compound & space group & system & functional & remark & result & measured \\
\hline
CuSn & P6/mmm, #191 & biaxial ε$_∥$ = +2.4%, (0001) plane & r2SCAN+rVV10 & - & electronic density of states near the Fermi level (within about 0.2 eV) 0.369 states/eV per atom; E$_{strained}$ − E$_{unstrained}$ 5.159 meV per atom; direction-averaged in-plane stress σ$_{ip}$ (positive for tension) 1.630 GPa & - \\
Cr$_2$VWMn$_4$ & R$\bar{3}$m, #166 & biaxial ε$_∥$ = +1.5%, (0001) plane & LDA+SOC & - & electronic density of states near the Fermi level (within about 0.2 eV) 1.417 states/eV per atom & - \\
HfTa$_3$C$_2$O$_2$ & P3m1, #156 & - & r2SCAN+rVV10 & - & electronic density of states near the Fermi level (within about 0.2 eV) 0.372 states/eV per atom & - \\
Ga$_2$NP & P$\bar{6}$m2, #187 & - & PBE+rVV10L & doubtful & electronic density of states near the Fermi level (within about 0.2 eV) 0.070 states/eV per atom & - \\
MnVCS & P3m1, #156 & biaxial ε$_∥$ = -1.2%, (0001) plane & DFT-PBE & - & electronic density of states near the Fermi level (within about 0.2 eV) 0.674 states/eV per atom; spin polarization ratio near the Fermi energy 17.57 %; largest single-site spin moment (m$_{max}$) 2.057 Bohr magnetons & - \\
Ag$_4$PdNiSn$_2$ & Pm, #6 & biaxial ε$_∥$ = +2%, (001) plane & PBE+rVV10L & - & electronic density of states near the Fermi level (within about 0.2 eV) 0.401 states/eV per atom & - \\
AuCuAl4 & I422 & +1% uniaxial strain along [001] & DFT-PBEsol & - & electronic density of states near the Fermi level (within about 0.2 eV) 0.345 states/eV per atom; E$_{strained}$ − E$_{unstrained}$ 0.766 meV per atom; applied uniaxial stress (σ > 0 for tension) 1.708 GPa & - \\
FeAl & Pm-3m & +2% uniaxial strain along [001] & DFT (LDA) & - & electronic density of states near the Fermi level (within about 0.2 eV) 1.105 states/eV per atom; average Fermi velocity 3.141 10⁵ m/s; spin polarization ratio near the Fermi energy -66.08 %; largest single-site spin moment (m$_{max}$) 0.696 Bohr magnetons & unstrained FeAl (Pm-3m): ordered moment = 0 μB (for Fe) \\
TaNbC & P3m1, #156 & biaxial ε$_∥$ = +1.5%, (10$\bar{1}$0) plane & DFT (r2SCAN) & doubtful: the k-mesh, or the interpolation on it, may be too coarse & electronic density of states near the Fermi level (within about 0.2 eV) 0.228 states/eV per atom & - \\
TaNbCr4 & F-43m & - & DFT-PBEsol & - & electronic density of states near the Fermi level (within about 0.2 eV) 1.084 states/eV per atom & - \\
MoReTe$_4$ & - & isolated sheet & DFT (LDA) & - & electronic density of states near the Fermi level (within about 0.2 eV) 0.361 states/eV per atom & - \\
YNiO$_3$ & R3c, #161 & keeping the BiNiO$_3$ lattice & DFT (LDA) & - & electronic density of states near the Fermi level (within about 0.2 eV) 0.369 states/eV per atom; spin polarization ratio near the Fermi energy -23.26 %; largest single-site spin moment (m$_{max}$) 0.479 Bohr magnetons & unstrained YNiO3 (phase not stated): ordered moment = 1.4 μB (for Ni, Ni2+ site, expanded octahedra, neutron diffraction) \\